First-principles data

Crystal  Space group  System  Theory  Result  experiment
Ta$_{2}$W$_{3}$MoN$_{6}$  #156  +3% (11-20) biaxial strain  DFT-PBE  lattice parameter along the a axis 3.057 Å; cell length c 19.39 Å; density ρ 11.97 g/cc; mean nearest-neighbour (NN) spacing 2.030 Å; minimum first-shell coordination distance d$_{min}$ of W 1.999 Å; largest W–ligand distance in the first coordination shell 2.135 Å  -
1T-HfS$_{2}$  #164  +1.5% (0001) biaxial strain  DFT-HSE06  theoretical energy band gap 1.84 eV  unstrained HfS2 (1T layered, P-3m1): band gap 2.0 eV
cinnabar (HgS)  #154  -2% (0001) biaxial strain  revPBE+D3(BJ)  harmonic mean of the directional hole effective masses 1.478 mₑ; E(ε) − E(0) 2.716 meV per atom; mean biaxial stress (tension positive) -1.015 GPa  -
Ag$_{5}$Cl$_{3}$I$_{2}$  #71  +2% (001) biaxial strain  GFN1-xTB (tight binding)  E(ε) − E(0) 3.498 meV per atom; mean biaxial stress (tension positive) 1.133 GPa  -